| Crystal | Symmetry | Case | Theory | Theoretical energy band gap [eV] | measured |
|---|---|---|---|---|---|
| theta-TaN | P-6m2 | +1.5% biaxial strain in the (10-10) plane | optB88-vdW | 0.00 | unstrained TaN (ε, hexagonal B35): band gap = 0 eV (a metal, no gap) |
| Al₃AsSb₂ | No. 119 | -3.6% biaxial strain in the (001) plane, other dimensions held | DD-RSH-CAM | 1.46 | - |
| KLaO₂ | No. 160 | - | HSE06 | 5.26 | - |
| LaWN₃ | No. 26 | - | r²SCAN | 0.65 | LaWN3 (R3c): band gap = 1.2 eV (powder) |
| ZnSe | P42/mnm | - | r2SCAN+D3(BJ) | 2.01 | ZnSe (F-43m): band gap = 2.7 eV (p-type) |
| anatase TiO₂ | No. 141 | +3% shear strain between [001] and [100] | HSE06 | 3.61 | unstrained TiO2 (anatase, I41/amd): band gap = 3.25 eV |
| In₃GaP₃As | No. 38 | - | LDA | 0.22 | - |
| ordered SnSe₀.₇₅Te₀.₂₅ | No. 166 | - | HSE06 | 0.00 | - |
| SrNiRuGe₂ | No. 119 | +3% biaxial strain in the (001) plane | r²SCAN | 0.00 | - |
| CuAlTe2 | R3m | +4.5% uniaxial strain along [1-100] | r2SCAN-L | 0.00 | unstrained CuAlTe2 (chalcopyrite, I-42d): band gap = 2.06 eV (300 K) |
| KNa3Se2 | P-4m2 | - | GGA-PBEsol | 1.98 | - |
| MgZnSeTe | No. 160 | -1.6% biaxial strain in the (0001) plane | r²SCAN | 2.15 | - |
| cubic BaF₂ | - | - | r2SCAN-L | 6.94 | band gap = 11.0 eV (cubic fluorite) |
| Ag₂HgSnSe₂Te₂ | No. 42 | - | LDA | 0.00 | - |
| Cd₂Zn₃S₂Se₃ | No. 44 | +1% biaxial strain in the (001) plane | HSE06 | 2.03 | - |
| NbPd2 | Immm | -3% biaxial strain in the (100) plane | HSE06 | 0.00 | - |